DFT results

Compound	Symmetry	experiment	Method	Atomic volume [Å³/atom]
Ag$_2$CaF$_8$Tl	P2/m, monoclinic	-	r²SCAN	13.7
Cr7Te8	C2/m	-	r²SCAN	24.4
FeIr	Pnma, orthorhombic	-	r²SCAN	13.2
B$_2$Ni$_2$Ta	Cmc2$_1$, orthorhombic	-	r²SCAN	9.7
CaCo$_2$Ga$_5$	Immm, orthorhombic	-	r²SCAN	16.5
Cs$_2$O$_8$P$_2$U	P$\bar{3}$m1, trigonal	-	r²SCAN+U	20.5
Na$_2$P$_2$Se$_6$Tl$_2$	C2/m, monoclinic	-	r²SCAN+rVV10	28.4
GeNa$_2$P$_2$Sn	P3m1, trigonal	-	r²SCAN+rVV10	23.2
MgMn2Te4	Fd-3m	-	r²SCAN+rVV10	28.6
Rb2PbZn2S4	C2/m	-	r²SCAN+rVV10	25.6
CaScSn$_2$	Amm2, orthorhombic	-	r²SCAN	26.6
Sr2Pd3Sn	R-3m	-	r²SCAN	22.0
Nb$_2$NiSn	P4/mmm, tetragonal	-	r²SCAN	16.7
BiF$_5$Mn	C2/c, monoclinic	-	r²SCAN+U	13.1
Sc3HfAl8	R3m	-	r²SCAN	17.7
Mn$_{17}$YZr	P1, triclinic	-	r²SCAN	15.9
Ca$_2$Pd$_6$Zn$_9$	P6/mmm, hexagonal	-	r²SCAN	18.0
CaGa$_3$La$_2$	P4/mmm, tetragonal	-	r²SCAN	26.0
(NH4)2RuCl6	Fm-3m	-	r²SCAN+rVV10	13.5
Br$_4$ClH$_3$K$_8$	R$\bar{3}$m, rhombohedral	-	r²SCAN+rVV10	30.1
clathrate-I Au$_3$Ba$_4$Si$_{20}$	-	volume 20.96 Å³/atom (diffraction)	r²SCAN	21.2
In$_5$RuY$_3$	P$\bar{6}$2m, hexagonal	-	r²SCAN	24.1
YPd6Au5	Cmmm	-	r²SCAN	16.8
La$_4$NiTe	P2$_1$/m, monoclinic	-	r²SCAN	31.5
BrInO$_3$Sr$_2$	P4/nmm, tetragonal	-	r²SCAN+rVV10	18.1
AuCuGa	Ama2, orthorhombic	-	r²SCAN	14.8
Fe$_4$IrV	C2/m, monoclinic	-	r²SCAN	12.6
AuC$_2$SY$_4$	P$\bar{6}$m2, hexagonal	-	r²SCAN	19.8
Ca$_4$Sr$_5$	I4/mmm, tetragonal	-	r²SCAN	50.3
LaAu4InAl2	R-3m	-	r²SCAN	20.8
Co$_2$GePSr	I4mm, tetragonal	-	r²SCAN	17.1
Ce$_2$LiO$_6$Rb$_3$	C2/m, monoclinic	-	r²SCAN	17.4